Relaxed structures from a DFT study of Si on Se's site in Sb2Se3 (Pnma)

They can include metastable forms and reference structures, such as a clean host or a free molecule. Learned potentials proposed many of the starting structures, and made any amorphous part.

A periodic cell (Sb24Se35Si, charge +3, net moment 1 μB), relaxed in DD-RSH-CAM:
60
Lattice="0 0 -11.609 0 -11.9659 0 -12.0115 0 0" pbc="T T T"
Sb -4.246 -8.794 -11.318
Sb -4.267 -0.915 -11.239
Sb -4.27 -4.894 -11.082
Se -10.523 -5.1 -10.916
Se -10.484 -1.063 -10.9
Se -10.418 -9.166 -10.844
Se -6.626 -8.819 -10.26
Sb -0.01 -11.077 -10.125
Se -6.612 -0.847 -10.094
Se -6.658 -4.866 -9.981
Sb -11.663 -7.13 -9.56
Sb -11.71 -3.076 -9.61
Se -3.359 -10.876 -9.525
Se -3.503 -6.936 -9.376
Se -3.523 -2.831 -9.288
Sb -5.667 -10.682 -8.33
Se -9.51 -7.112 -7.987
Se -9.536 -3.068 -8.025
Sb -5.81 -2.954 -8.007
Sb -5.663 -6.849 -7.801
Se -0.633 -5.07 -7.308
Se -0.553 -1.013 -7.264
Se -0.508 -9.102 -7.197
Se -8.367 -11.099 -7.064
Se -4.523 -8.849 -6.53
Se -4.581 -4.854 -6.47
Sb -10.233 -5.08 -6.362
Se -5.032 -0.4 -6.334
Sb -10.327 -1.284 -6.027
Sb -10.284 -8.877 -5.929
Si -6.893 -11.302 -5.36
Sb -1.722 -11.043 -5.422
Sb -1.767 -7.052 -5.422
Sb -1.777 -3.093 -5.407
Se -7.526 -7.02 -5.236
Se -7.615 -3.045 -5.159
Se -11.421 -6.991 -4.279
Se -11.426 -3.107 -4.312
Se -11.428 -11.064 -4.214
Sb -6.136 -8.998 -4.093
Sb -6.364 -5.021 -3.949
Se -2.488 -9.028 -3.586
Se -2.467 -5.052 -3.612
Sb -6.537 -1.229 -3.564
Se -2.551 -1.096 -3.602
Se -8.429 -8.98 -2.441
Se -8.555 -4.946 -2.304
Se -8.697 -0.982 -2.169
Sb -0.313 -8.947 -2.135
Sb -0.393 -1.128 -2.123
Sb -0.416 -5.021 -1.847
Se -5.36 -10.941 -1.567
Se -5.338 -6.797 -1.469
Se -5.429 -3.017 -1.399
Se -1.52 -10.999 -0.764
Sb -7.804 -7.003 -0.704
Se -1.538 -7.042 -0.617
Se -1.584 -3.028 -0.575
Sb -7.737 -10.864 -0.541
Sb -7.818 -3.068 -0.436

A periodic cell (Sb24Se35Si, charge +2), relaxed in DD-RSH-CAM:
60
Lattice="0 0 -11.609 0 -11.9659 0 -12.0115 0 0" pbc="T T T"
Sb -4.252 -8.807 -11.344
Sb -4.288 -0.931 -11.26
Sb -4.282 -4.877 -11.109
Se -10.526 -5.085 -10.904
Se -10.49 -1.042 -10.871
Se -10.423 -9.145 -10.829
Se -6.628 -8.837 -10.283
Sb -0.022 -11.056 -10.114
Se -6.621 -0.873 -10.107
Se -6.647 -4.878 -9.976
Sb -11.672 -7.1 -9.557
Sb -11.713 -3.057 -9.585
Se -3.377 -10.89 -9.518
Se -3.488 -6.944 -9.398
Se -3.522 -2.836 -9.287
Sb -5.643 -10.674 -8.295
Se -9.522 -7.079 -7.974
Se -9.538 -3.047 -8.016
Sb -5.795 -2.947 -7.992
Sb -5.615 -6.856 -7.811
Se -0.65 -5.044 -7.29
Se -0.497 -9.091 -7.178
Se -0.506 -0.991 -7.241
Se -8.579 -11.109 -7.142
Se -4.449 -8.845 -6.519
Se -4.564 -4.854 -6.455
Sb -10.256 -5.042 -6.337
Se -5.094 -0.446 -6.313
Sb -10.265 -1.212 -6.012
Sb -10.259 -8.861 -5.931
Si -7.04 -11.323 -5.437
Sb -1.708 -11.024 -5.412
Sb -1.758 -7.051 -5.393
Sb -1.764 -3.072 -5.358
Se -7.534 -7.034 -5.249
Se -7.645 -3.123 -5.195
Se -11.413 -11.048 -4.208
Sb -6.162 -9.051 -4.185
Se -11.414 -6.976 -4.248
Se -11.449 -3.118 -4.226
Sb -6.352 -5.046 -3.965
Sb -6.645 -1.216 -3.673
Se -2.465 -9.027 -3.569
Se -2.5 -5.055 -3.59
Se -2.549 -1.061 -3.575
Se -8.434 -8.991 -2.437
Se -8.541 -4.951 -2.307
Sb -0.294 -8.923 -2.099
Sb -0.372 -1.129 -2.133
Se -8.728 -1.008 -2.142
Sb -0.424 -5.005 -1.873
Se -5.358 -10.952 -1.558
Se -5.33 -6.811 -1.465
Se -5.426 -3.004 -1.399
Se -1.515 -10.979 -0.753
Sb -7.798 -7.009 -0.705
Se -1.537 -7.039 -0.602
Se -1.574 -3.012 -0.579
Sb -7.728 -10.859 -0.53
Sb -7.811 -3.055 -0.432

A periodic cell (Sb24Se35Si, charge +1, net moment 1 μB), relaxed in DD-RSH-CAM:
60
Lattice="0 0 -11.609 0 -11.9659 0 -12.0115 0 0" pbc="T T T"
Sb -4.263 -1.038 -11.257
Sb -4.272 -9.003 -11.227
Sb -4.24 -5.023 -11.231
Se -10.422 -0.974 -10.96
Se -10.469 -8.936 -10.92
Se -10.456 -4.959 -10.947
Se -6.671 -4.949 -10.193
Se -6.602 -9.032 -10.053
Se -6.608 -1.063 -10.141
Sb -11.584 -10.954 -9.597
Sb -11.651 -6.939 -9.58
Sb -11.585 -2.946 -9.584
Se -3.475 -11.037 -9.389
Se -3.554 -6.975 -9.37
Se -3.459 -3.039 -9.408
Sb -5.698 -10.948 -8.096
Se -9.459 -10.917 -7.959
Se -9.52 -6.917 -8.005
Se -9.476 -2.922 -7.978
Sb -5.609 -3.092 -7.907
Sb -5.647 -7.032 -7.748
Se -0.638 -8.906 -7.29
Se -0.628 -4.903 -7.26
Se -0.609 -0.915 -7.248
Se -4.514 -1.048 -6.516
Se -4.666 -9.079 -6.429
Se -4.484 -5.035 -6.406
Sb -10.306 -8.88 -6.211
Sb -10.278 -4.93 -6.219
Sb -10.241 -0.89 -6.174
Sb -1.739 -10.87 -5.368
Sb -1.742 -6.866 -5.346
Sb -1.69 -2.876 -5.339
Se -7.606 -7.132 -5.158
Se -7.535 -3.236 -5.152
Si -7.894 -11.55 -4.483
Se -11.387 -10.9 -4.306
Se -11.385 -6.916 -4.308
Se -11.349 -2.914 -4.263
Sb -5.97 -1.336 -4.311
Sb -6.327 -5.203 -3.88
Sb -6.565 -9.197 -3.804
Se -2.522 -8.897 -3.566
Se -2.483 -4.905 -3.554
Se -2.465 -0.897 -3.55
Se -8.657 -0.621 -2.519
Se -8.626 -8.969 -2.165
Se -8.47 -5.092 -2.222
Sb -0.411 -8.879 -1.966
Sb -0.358 -4.889 -1.971
Sb -0.327 -0.897 -1.961
Se -5.302 -3.048 -1.505
Se -5.376 -10.977 -1.444
Se -5.377 -7.076 -1.431
Se -1.514 -10.876 -0.583
Se -1.538 -6.875 -0.604
Se -1.498 -2.891 -0.609
Sb -7.785 -11.002 -0.483
Sb -7.788 -7.026 -0.469
Sb -7.616 -3.166 -0.402

A periodic cell (Sb24Se35Si), relaxed in DD-RSH-CAM:
60
Lattice="0 0 -11.609 0 -11.9659 0 -12.0115 0 0" pbc="T T T"
Sb -4.268 -8.959 -11.177
Sb -4.228 -4.999 -11.233
Sb -4.249 -1.024 -11.206
Se -10.472 -4.998 -10.974
Se -10.427 -1.005 -10.977
Se -10.472 -8.98 -10.93
Se -6.642 -4.92 -10.155
Se -6.593 -1.034 -10.095
Se -6.596 -8.997 -10.018
Sb -11.596 -10.997 -9.61
Sb -11.642 -6.976 -9.588
Sb -11.575 -2.984 -9.584
Se -3.47 -11 -9.354
Se -3.442 -3.004 -9.366
Se -3.541 -6.954 -9.33
Sb -5.686 -10.945 -8.052
Se -9.468 -10.947 -7.971
Se -9.51 -6.949 -8.02
Se -9.468 -2.973 -8.013
Sb -5.596 -3.032 -7.866
Sb -5.65 -7.013 -7.733
Se -0.614 -8.939 -7.306
Se -0.619 -4.937 -7.288
Se -0.633 -0.956 -7.276
Se -4.53 -1.002 -6.456
Se -4.647 -9.044 -6.406
Se -4.484 -5.004 -6.383
Sb -10.261 -4.948 -6.256
Sb -10.273 -8.936 -6.207
Sb -10.228 -0.872 -6.155
Sb -1.735 -10.934 -5.452
Sb -1.738 -6.919 -5.362
Sb -1.701 -2.914 -5.37
Se -7.559 -3.18 -5.161
Se -7.603 -7.104 -5.142
Si -8 -11.369 -4.635
Se -11.381 -10.926 -4.372
Se -11.385 -6.953 -4.32
Se -11.377 -2.962 -4.267
Sb -6.118 -1.174 -4.242
Sb -6.336 -5.148 -3.913
Sb -6.48 -9.201 -3.826
Se -2.512 -8.943 -3.606
Se -2.492 -4.95 -3.575
Se -2.467 -0.925 -3.594
Se -8.607 -0.552 -2.582
Se -8.562 -8.927 -2.176
Se -8.455 -5.058 -2.196
Sb -0.425 -8.905 -1.981
Sb -0.36 -4.914 -2.016
Sb -0.348 -0.931 -1.99
Se -5.272 -3.035 -1.451
Se -5.351 -10.952 -1.433
Se -5.34 -7.01 -1.381
Se -1.534 -10.909 -0.606
Se -1.538 -6.911 -0.622
Se -1.508 -2.916 -0.644
Sb -7.78 -10.98 -0.538
Sb -7.761 -7.005 -0.453
Sb -7.59 -3.159 -0.363

A periodic cell (Sb24Se35Si, charge -1, net moment 1 μB), relaxed in DD-RSH-CAM:
60
Lattice="0 0 -11.609 0 -11.9659 0 -12.0115 0 0" pbc="T T T"
Sb -4.316 -4.949 -11.229
Sb -4.282 -8.974 -11.128
Sb -4.283 -0.949 -11.117
Se -10.523 -9.042 -10.968
Se -10.505 -5.049 -10.974
Se -10.533 -1.046 -10.965
Se -6.643 -8.962 -10.067
Se -6.631 -4.968 -10.059
Se -6.646 -0.977 -10.053
Sb -11.712 -11.021 -9.589
Sb -11.63 -7.041 -9.575
Sb -11.651 -3.053 -9.598
Se -3.479 -6.965 -9.362
Se -3.517 -10.951 -9.338
Se -3.476 -2.959 -9.347
Se -9.531 -11.02 -8.059
Se -9.508 -3.043 -8.051
Se -9.484 -7.026 -8.039
Sb -5.589 -6.918 -7.798
Sb -5.604 -2.963 -7.804
Sb -5.729 -10.91 -7.7
Se -0.584 -9.001 -7.291
Se -0.603 -5.017 -7.298
Se -0.598 -1.024 -7.3
Se -4.485 -8.935 -6.414
Se -4.465 -4.938 -6.4
Se -4.529 -0.925 -6.39
Sb -10.189 -9.1 -6.221
Sb -10.248 -5.051 -6.244
Sb -10.223 -1.033 -6.237
Sb -1.69 -10.969 -5.404
Sb -1.688 -7.002 -5.382
Sb -1.708 -2.997 -5.361
Si -7.625 -10.964 -5.339
Se -7.563 -6.99 -5.168
Se -7.584 -3.042 -5.192
Se -11.311 -11.008 -4.36
Se -11.34 -7.016 -4.325
Se -11.349 -3.012 -4.332
Sb -6.46 -0.955 -3.952
Sb -6.401 -9.053 -3.926
Sb -6.417 -5.003 -3.837
Se -2.452 -8.996 -3.604
Se -2.468 -5 -3.591
Se -2.453 -0.996 -3.602
Se -8.506 -8.99 -2.242
Se -8.522 -4.979 -2.204
Se -8.532 -0.97 -2.232
Sb -0.349 -8.959 -1.97
Sb -0.346 -4.977 -1.994
Sb -0.351 -0.99 -1.965
Se -5.374 -10.961 -1.447
Se -5.373 -6.934 -1.423
Se -5.382 -2.99 -1.431
Se -1.551 -10.951 -0.653
Se -1.533 -6.965 -0.658
Se -1.538 -2.975 -0.657
Sb -7.749 -10.966 -0.449
Sb -7.74 -7.002 -0.418
Sb -7.749 -2.978 -0.422

A periodic cell (Sb24Se35Si, charge -2), relaxed in DD-RSH-CAM:
60
Lattice="0 0 -11.609 0 -11.9659 0 -12.0115 0 0" pbc="T T T"
Sb -4.338 -4.958 -11.299
Sb -4.23 -9.047 -11.068
Sb -4.226 -0.89 -11.067
Se -10.532 -9.028 -10.966
Se -10.509 -5.029 -10.986
Se -10.545 -1.022 -10.962
Se -6.64 -8.97 -10.103
Se -6.606 -4.968 -10.057
Se -6.641 -1.003 -10.109
Sb -11.782 -11.003 -9.619
Sb -11.632 -7.017 -9.582
Sb -11.651 -3.043 -9.602
Se -3.43 -10.961 -9.375
Se -3.438 -6.984 -9.38
Se -3.444 -2.956 -9.372
Se -9.566 -11.008 -8.078
Se -9.481 -7.012 -8.063
Se -9.501 -3.023 -8.073
Sb -5.55 -6.943 -7.824
Sb -5.563 -2.96 -7.827
Sb -5.978 -10.92 -7.342
Se -0.584 -8.988 -7.295
Se -0.6 -4.998 -7.314
Se -0.604 -1.001 -7.312
Se -4.488 -8.933 -6.373
Se -4.457 -4.944 -6.421
Se -4.494 -0.934 -6.396
Sb -10.236 -5.046 -6.276
Sb -10.15 -9.13 -6.202
Sb -10.206 -0.996 -6.241
Sb -1.69 -10.941 -5.468
Sb -1.692 -6.991 -5.395
Sb -1.711 -2.966 -5.365
Si -7.712 -10.957 -5.284
Se -7.588 -6.99 -5.185
Se -7.591 -3.031 -5.205
Se -11.301 -10.993 -4.409
Se -11.342 -6.982 -4.346
Se -11.349 -3.006 -4.347
Sb -6.488 -9.046 -3.898
Sb -6.512 -0.946 -3.944
Sb -6.473 -5.003 -3.768
Se -2.423 -8.981 -3.62
Se -2.47 -4.979 -3.601
Se -2.435 -0.968 -3.615
Se -8.543 -8.984 -2.182
Se -8.579 -4.989 -2.194
Se -8.556 -0.989 -2.205
Sb -0.307 -8.923 -2
Sb -0.334 -4.955 -2.022
Sb -0.319 -0.984 -1.996
Se -5.368 -10.966 -1.453
Se -5.388 -6.932 -1.458
Se -5.394 -3.018 -1.475
Se -1.507 -10.926 -0.704
Se -1.524 -6.951 -0.693
Se -1.53 -2.947 -0.687
Sb -7.719 -10.998 -0.413
Sb -7.719 -7.047 -0.376
Sb -7.736 -2.977 -0.41
